First-principles data

Q: What does PBEsol give for NiFe₂Se₄ (C2/m, No. 12) (-2.25% biaxial strain in the (001) plane)?
A: The atomic volume is 15 Å3/atom.

Q: What does Stillinger-Weber (force field) give for Hg7S2Te5 (R3m) (at 1 GPa)?
A: The atomic volume is 30 Å3/atom.

Task: estimate the SevenNet-l3i5 (machine-learned potential) result for YGaCO (P63mc).
Answer: atomic volume 14 Å3/atom

Task: estimate the r2SCAN result for Bi2Si3O9 (P63/m) (+1.5% biaxial strain in the (10-10) plane).
Answer: atomic volume 14 Å3/atom

In experiments on PdS (P42/m), the volume is 17.07 Å³/atom (diffraction).
Task: estimate the PBEsol result for palladium sulfide (P6₃/mmc, No. 194).
Answer: atomic volume 16 Å3/atom

Task: estimate the r2SCAN result for HgCdSeTe (P3m1).
Answer: atomic volume 32 Å3/atom

Task: estimate the PET-MAD-S 1.6 (machine-learned potential) result for Ge₆SiC (P3m1, No. 156).
Answer: atomic volume 20 Å3/atom

Q: What does MACE-MPA-0 (machine-learned potential) give for SnGe₃Te₄ (Pmmm, No. 47)?
A: The atomic volume is 28 Å3/atom.

Q: What does PBEsol give for Sr₂NiO₄ (I4/mmm, No. 139) (spins alternating (110) planes)?
A: The atomic volume is 13 Å3/atom.

Task: estimate the PBEsol result for NaHgN₃O₆ (R3, No. 146).
Answer: atomic volume 15 Å3/atom

Q: What does r2SCAN give for BaCaAl₄Se₄Te₄ (C222, No. 21)?
A: The atomic volume is 31 Å3/atom.

Q: What does MACE-MPA-0+D3(BJ) (machine-learned potential) give for CsRbSn₂O₃ (R-3m, No. 166)?
A: The atomic volume is 26 Å3/atom.

Task: estimate the rVV10 result for C₁₂H₁₀I₂CdN₂O₄ (P-1, No. 2).
Answer: atomic volume 13 Å3/atom

Task: estimate the PET-MAD-S 1.6 (machine-learned potential) result for MgPt4PdSb (P4/mmm).
Answer: atomic volume 17 Å3/atom

Q: What does HISS give for Cs₂I₃BrF₂ (I4mm, No. 107)?
A: The atomic volume is 38 Å3/atom.

Q: What does PET-OMat-S (machine-learned potential) give for Mn₂Fe₉Co (P-6m2, No. 187)?
A: The atomic volume is 10 Å3/atom.